Ga2SeTeS (Cc, no. 9) / HSE06 (remark: doubtful: it includes the strain energy of another functional's geometry) / energy of mixing from Ga2SeTe2 and Ga2SeS2 in the Imm2 structure: 20.64 meV/atom
iron diboride (Pnma, no. 62), pressurized to 5 GPa / PET-OMAD-S (machine-learned potential) / volume: 6.9 Å³/atom; vs measured: FeB2 (P6/mmm) at ambient pressure: volume = 8.12 Å³/atom (diffraction)
Ti2NbAl5 (Pmmm, no. 47) / MS-PBEl / volume: 16.2 Å³/atom
RuPtAl2 (P4/mmm, no. 123) / WC / density of states within about 0.2 eV of the Fermi level: 0.164 states/eV per atom / mean Fermi velocity: 7.930 10⁵ m/s
ErHBr2 (P63/mmc) / LDA+U / net magnetic moment: 0.75 μB/atom
TiNbVN3 (Cm) / HSE06 (remark: doubtful: it includes the strain energy of another functional's geometry) / formation energy: -1.30 eV/atom
ordered Ba0.75Sr0.25O (Cmmm, no. 65) / r²SCAN / theoretical band gap: 2.44 eV
LuCo2B2 (Fddd, no. 70) / PBEsol (remark: without LO-TO splitting) / highest zone-center phonon frequency: 794 cm-1
Ta3W (Immm, no. 71) / WC / density of states within about 0.2 eV of the Fermi level: 0.947 states/eV per atom / mean Fermi velocity: 4.977 10⁵ m/s
NbPtGa (F-43m, no. 216) / PBEsol (remark: doubtful) / hole mass (harmonic mean over directions): 0.174 m_e
ilmenite-type magnesium metagermanate (R-3, no. 148) / PBEsol (remark: without LO-TO splitting) / highest zone-center phonon frequency: 685 cm-1; vs measured: highest zone-centre phonon = 722 cm⁻¹ (powder, Raman and infrared spectroscopy)
Zr2AlN (R-3m, no. 166) / PBEsol+SOC / density of states within about 0.2 eV of the Fermi level: 0.373 states/eV per atom
Li2TlAsO4 (I-42m, no. 121) / PBEsol / elastic constant C13: 41.64 GPa / elastic constant C33: 78.54 GPa / elastic constant C44: 9.23 GPa / Poisson's ratio (Hill average): 0.374 / longitudinal speed of sound in a polycrystal: 3.823 km/s / transverse speed of sound in a polycrystal: 1.717 km/s
Sr2TeI2 (P-3m1, no. 164), +2% (0001) biaxial strain, out-of-plane dimension fixed / HSE06+D3 / theoretical smallest direct gap: 4.194 eV / energy relative to the unstrained cell: 4.005 meV/atom / mean in-plane stress, positive in tension: 0.798 GPa
Rb3AuC4N4 (R3c, no. 161) / GW (G0W0@r2SCAN) / theoretical band gap: 6.78 eV
TaNbNi4Al6 (I4/mmm) / PBEsol / bulk modulus: 169 GPa
RuCd2 (P4/mmm, no. 123), constrained to the RuIn2 lattice / PBEsol (remark: without LO-TO splitting) / highest zone-center phonon frequency: 234 cm-1
NiAs-type CrTe (P63/mmc) / r2SCAN+rVV10 / net magnetic moment: 2.00 μB/atom; vs measured: saturation moment per atom = 1.25 μB (0 K)
GdTi2Mn3 (P4/mmm, no. 123) / r2SCAN+SOC (remark: not the ground state; doubtful) / density of states within about 0.2 eV of the Fermi level: 1.040 states/eV per atom / largest spin moment on one atom: 6.707 μB / largest orbital moment on one atom, in size: 0.006 μB
Ta5Co (Cmmm, no. 65) / HSEsol (remark: without LO-TO splitting) / highest zone-center phonon frequency: 216 cm-1
TaRuSb (F-43m), +2.4% uniaxial strain along [001] / HSE06 / theoretical band gap: 1.22 eV
NbIrSi (F-43m, no. 216) / M08-SO / theoretical smallest direct gap: 4.316 eV
damiaoite (PtIn2), under uniaxial strain of +0.75% in the [110] direction / WC+SOC / density of states within about 0.2 eV of the Fermi level: 0.389 states/eV per atom / mean Fermi velocity: 10.83 10⁵ m/s
ordered Ga1.5Al0.5NSb (R3m, no. 160) / MS-B86bl (remark: doubtful: it includes the strain energy of another functional's geometry) / formation energy: 0.21 eV/atom